BaZn2Al in Cmcm, #63; BEEF-vdW; cell volume per atom: 25.3 Å3/atom
In2SnCl4 in C2/m, #12; PET-OMat-S (machine-learned potential); cell volume per atom: 35.7 Å3/atom
Sr3MnBi2O9 in P-3m1, #164; DFT (PBEsol); cell volume per atom: 14.0 Å3/atom
LiMnN in Pmn21; DFT (PBEsol); cell volume per atom: 9.4 Å3/atom
BeZn6Te7 in R3; PET-OMAD-S (machine-learned potential); cell volume per atom: 27.1 Å3/atom
Pt7Al3 in C2/m, #12; DFT (PBEsol); cell volume per atom: 14.6 Å3/atom
MgCu2SiTe3S in Pc, #7; DFT (PBEsol); cell volume per atom: 24.7 Å3/atom
Ba4PbSeI2 in P2/m, #10; DFT (PBEsol); cell volume per atom: 41.5 Å3/atom
HfNbSnS6 in P-31m, #162; r2SCAN+D3(BJ); cell volume per atom: 21.5 Å3/atom
Ta2Ti5 in C2/m, #12; SevenNet-0 (machine-learned potential); cell volume per atom: 17.5 Å3/atom
Cs3PSeS2 in Cc, #9; DFT (r2SCAN); cell volume per atom: 35.8 Å3/atom
CoIr3 in Pm-3m, +2.4% biaxial strain in the (001) plane; PET-OMAD-S (machine-learned potential); cell volume per atom: 13.5 Å3/atom
Hg4S2SeTe in P-4m2, #115; PET-OMAD-S (machine-learned potential); cell volume per atom: 28.4 Å3/atom
CaK2I4 in C2/m, #12; DFT (PBEsol); cell volume per atom: 40.7 Å3/atom
Sc4Mn4PbSi3 in I4mm, #107, no spin; DFT (PBEsol); cell volume per atom: 16.2 Å3/atom
PtNO2F6 in Cmmm, -1.6% uniaxial strain along [010]; r2SCAN+D3(BJ); cell volume per atom: 12.4 Å3/atom
Hg2MgO3 in Cmc21; DFT (PBEsol); cell volume per atom: 15.4 Å3/atom
Zr8Mo in I4/mmm, #139; GAM; cell volume per atom: 22.6 Å3/atom
SnSiGeO6 in P1, #1, +1.6% biaxial strain in the (010) plane; DFT (r2SCAN); cell volume per atom: 14.6 Å3/atom
SnCu2Zn3O6 in P31m, #157; hybrid DFT (HSE06); cell volume per atom: 12.7 Å3/atom
SnS in P21/m, #11, +1.5% biaxial strain in the (010) plane; DFT (r2SCAN); cell volume per atom: 25.7 Å3/atom; vs measured: unstrained SnS (Pnma): volume = 24.19 Å³/atom (diffraction)
KAlSe2 in I4/mcm, #140; hybrid DFT (HSE06); cell volume per atom: 26.5 Å3/atom
Cr3C2 in Cmcm, #63, -1.2% uniaxial strain along [010]; MACE-MPA-0 (machine-learned potential); cell volume per atom: 8.6 Å3/atom; vs measured: unstrained Cr3C2 (Pnma): volume = 9.02 Å³/atom (diffraction)
HfGeSeTe3 in Cmc21, #36, at 4 GPa; rev-vdW-DF2; cell volume per atom: 25.6 Å3/atom